Simulation summary

orthorhombic NbMo (space group Cmmm, no. 65) / TPSS / density of states within about 0.2 eV of the Fermi level 0.644 states/eV per atom / mean Fermi velocity 7.448 10⁵ m/s
hexagonal K₆ZnTe₄ (space group P6₃mc, no. 186), biaxial ε∥ = +2%, (0001) plane / DFT (PBE) / strain normal to the (0001) plane -2.174 %
W2Mo2Ru3Rh (space group Pm) / PET-OMat-S (machine-learned potential) / lowest optical phonon at the zone centre (negative if imaginary) 78.25 cm⁻¹
hexagonal HfMoN₂ (space group P6̄m2, no. 187) / TPSS / density of states within about 0.2 eV of the Fermi level 0.437 states/eV per atom / mean Fermi velocity 4.568 10⁵ m/s
orthorhombic KLaTi₂O₆ (space group Amm2, no. 38) / revTPSS / mean electron effective mass 0.96 electron masses
tetragonal CrMnTe₂ (space group P4/mmm, no. 123) / WC / net magnetic moment 2.15 μB per atom
rhombohedral ScBi₂FeO₆ (space group R3, no. 146), biaxial ε∥ = -2%, (0001) plane / PBE+U (remark: doubtful) / mean electron effective mass 4.15 electron masses
tetragonal titanium orthosilicate (space group I4̄, no. 82), biaxial ε∥ = +1%, (110) plane / DFT (PBE) / energy relative to the unstrained cell 1.009 meV/atom / mean in-plane stress, positive in tension 0.842 GPa
tetragonal SrPbTi₂O₆ (space group P4/mmm, no. 123), biaxial ε∥ = -2.4%, (001) plane / RPBE (remark: doubtful) / hole mass (harmonic mean over directions) 0.804 m_e
Cd2MgSe3 (space group P3m1), +4.5% uniaxial strain along [1-100] / r2SCAN meta-GGA (remark: doubtful: it includes the strain energy of another functional's geometry) / energy relative to the unstrained cell 5.417 meV/atom
orthorhombic nickel monoaluminide (space group Pnma, no. 62) / DFT-LDA / density of states within about 0.2 eV of the Fermi level 0.371 states/eV per atom
tetragonal Al₂Cu (space group P4/mmm, no. 123) / r2SCAN meta-GGA / volume 15.9 Å³ per atom [expt.: Al2Cu (I4/mcm): volume = 14.96 Å³/atom (diffraction)]
monoclinic InGaO₃, under an applied pressure of 5 GPa / DFT (PBE) (remark: doubtful) / hole mass (harmonic mean over directions) 1.880 m_e
CuPt-ordered Ga₂PAs / RPBE / volume 23.2 Å³ per atom
trigonal HfSiCSn (space group P3m1, no. 156) / DFT (PBE) (remark: doubtful: the cell's symmetry or starting geometry may have kept it from a lower structure) / formation energy 0.51 eV per atom
tetragonal SrBiNO₂ (space group I4/mcm, no. 140) / DFT (PBEsol) / lattice constant a 5.911 Å / lattice constant c 8.454 Å / density 7.704 g/cm³ / mean distance to the nearest neighbour 2.232 Å